Simulation summary

Calculations on AgPS3 (C2/m) with r2SCAN yield an electric field gradient (EFG) Vzz at silver nuclei of 8.54 ×10²¹ V/m², an asymmetry parameter η of the Ag EFG tensor of 0.02, an electric field gradient (EFG) Vzz at phosphorus nuclei of -3.69 ×10²¹ V/m² and an asymmetry parameter η of the P EFG tensor of 0.58.
Calculations on Hf4MgTe8 (R-3m) with r2SCAN+rVV10 yield an absorptive part of the interband relative permittivity at 0.5 eV of 7.5, an absorptive part of the interband relative permittivity at 0.75 eV of 2.3, an absorptive part of the interband relative permittivity at 1 eV of 3.6, an absorptive part of the interband relative permittivity at 1.25 eV of 8.6, an absorptive part of the interband relative permittivity at 1.5 eV of 12 and an absorptive part of the interband relative permittivity at 2 eV of 7.8.
Calculations on ordered Ba0.5Ca0.5ZrO3 (Imm2) with r2SCAN shifted to the HSE06 gap yield a refractive index in the long-wavelength limit of 2.02, an optical dielectric constant of 4.07, a n at 589 nm of 2.06, a long-wavelength Δn of 0.005, a birefringence (λ = 589 nm) of 0.004 and an Abbe number (νd) of 37.
With r2SCAN, we obtain for InIr2SiSr2 (P4mm) a volume-normalized absorption cross section of a small nanosphere in water (400–700 nm) of 20 μm²/μm³ and a volume-normalized absorption cross section of a small nanosphere in water (700–1350 nm) of 4.7 μm²/μm³.
Calculations on C6H20CoN2O12 (P-1) with r2SCAN+U+rVV10 yield a Pugh's ductility index (B/G) of 3.30, a vl of 4.46 km s⁻¹, a shear wave velocity of 2.07 km s⁻¹, a Debye sound velocity vD of 2.33 km s⁻¹, a Debye temperature of 347 K and a minimum lattice contribution to the thermal conductivity of 1.2 W m⁻¹ K⁻¹.
Calculations on GdNi2Si2 (I4/mmm) with r2SCAN yield a volume dependence of the magnetic moment, ∂ln m/∂ln V of 0.04 and an inverse volume compressibility of 142 GPa.
With r2SCAN, we obtain for Hf2Nb3Si4 (P2_1/c) a ΔEf of -0.9 eV per atom.
Calculations on K3Cu3As2 (R-3m) with r2SCAN yield a hole effective mass in the ab plane of 1.0 mₑ and an effective hole mass along the crystallographic c axis of 3.3 mₑ.
Calculations on AgGe2TeSe2 (Cmc21) with r2SCAN+rVV10 yield an average net Bader charge per Ag atom of 0.24 e, an average net Bader charge per Ge atom of 0.62 e, an average net Bader charge per Te atom of -0.30 e and an average net Bader charge per Se atom of -0.59 e.
Calculations on Ga4S7Sn (Pmn2_1) with r2SCAN+SOC yield an electronic band gap at the r2SCAN+SOC level of 2.93 eV. In experiments on Ga4S7Sn (Pc), the band gap is 3.1 eV.
Calculations on Mn3RuTi4 (Pmmm) with r2SCAN yield a plasma energy ħω_p of 4.31 eV, a root-mean-square Fermi velocity of 3.97 ×10⁵ m/s, a ρ·λ of 11.6 ×10⁻¹⁶ Ω m², a lowest plasma frequency ωp of 3.45 eV, a largest intraband plasma frequency of 5.06 eV and a figure of merit ρλ along the optimal transport axis of 7.90 ×10⁻¹⁶ Ω m².
With r2SCAN, we obtain for AuGa2Ir2 (P4/mbm) a reflectivity at 450 nm of 44 %, a reflectivity at 550 nm of 57 %, a reflectivity at 633 nm of 57 % and a reflectivity at 650 nm of 56 %.